Simulation summary

With optB86b-vdW, we obtain for TaNbWC3 (space group P3m1) (-1.5% biaxial strain in the (0001) plane, other dimensions held) a DOS within ~0.2 eV of EF of 0.400 states/eV per atom. With r2SCAN+rVV10, we obtain for EuPd₂ (space group No. 227) (remark: doubtful) a DOS within ~0.2 eV of EF of 1.102 states/eV per atom and a DOS spin polarization near EF of 74.03 %. With PBEsol, we obtain for NbTiCSi (space group P4/mmm) (at 4.5 GPa) a DOS within ~0.2 eV of EF of 0.436 states/eV per atom and a ⟨vF⟩ of 4.887 10⁵ m/s. With PBEsol, we obtain for TaInS2 (space group P-6m2) a DOS within ~0.2 eV of EF of 0.313 states/eV per atom and a ⟨vF⟩ of 5.031 10⁵ m/s. Calculations on GeSiCSn (space group No. 160) (-3% biaxial strain in the (0001) plane) with PBE yield a DOS within ~0.2 eV of EF of 0.090 states/eV per atom, an E_strained − E_unstrained of 25.23 meV per atom and a mean in-plane stress σ∥ (positive = tensile) of -7.154 GPa. Calculations on AgGaO2 (space group I-42d) with PBEsol (remark: doubtful) yield a DOS within ~0.2 eV of EF of 0.039 states/eV per atom. In experiments on Cu (Fm-3m), the C11 is 170 GPa (fcc), the C12 is 121.4 GPa (single crystal, 300 K) and the C44 is 75.8 GPa (fcc, single crystal, listed beside 0 K calculations). With AM05, we obtain for Cu a DOS within ~0.2 eV of EF of 0.285 states/eV per atom, a ⟨vF⟩ of 11.34 10⁵ m/s, an elastic stiffness coefficient c11 of 213.9 GPa, an elastic stiffness coefficient c12 of 153.3 GPa and an elastic stiffness coefficient c44 of 105.3 GPa. With PBE+D3, we obtain for GeSi₅C₂ (space group No. 25) (+0.5% biaxial strain in the (001) plane) a DOS within ~0.2 eV of EF of 0.071 states/eV per atom. Calculations on WMoO₆ (space group No. 123) (at 7.5 GPa) with PBEsol yield a DOS within ~0.2 eV of EF of 0.076 states/eV per atom. With SCAN, we obtain for WRu₃ (space group No. 47) a DOS within ~0.2 eV of EF of 0.882 states/eV per atom and a ⟨vF⟩ of 4.340 10⁵ m/s. Calculations on TiTa2W3 (space group P2/m) (+2.4% biaxial strain in the (100) plane) with PBE yield a DOS within ~0.2 eV of EF of 1.058 states/eV per atom, an E_strained − E_unstrained of 20.46 meV per atom and a mean in-plane stress σ∥ (positive = tensile) of 7.874 GPa. With PBEsol, we obtain for TiSeN₂S (space group No. 119) (on the lattice of ZrSeN2S) a DOS within ~0.2 eV of EF of 0.708 states/eV per atom. Calculations on Th₂Pd (space group No. 140) with optB86b-vdW yield a DOS within ~0.2 eV of EF of 1.104 states/eV per atom. With PBE, we obtain for YOs3Pb2 (space group P6/mmm) (at 3 GPa) a DOS within ~0.2 eV of EF of 1.415 states/eV per atom. Calculations on Pt₂Ni₂SiGe₃ (space group No. 6) (+3% biaxial strain in the (010) plane) with WC yield a DOS within ~0.2 eV of EF of 0.332 states/eV per atom. Calculations on InGa₂N₂As (space group No. 156) with RPBE yield a DOS within ~0.2 eV of EF of 0.086 states/eV per atom.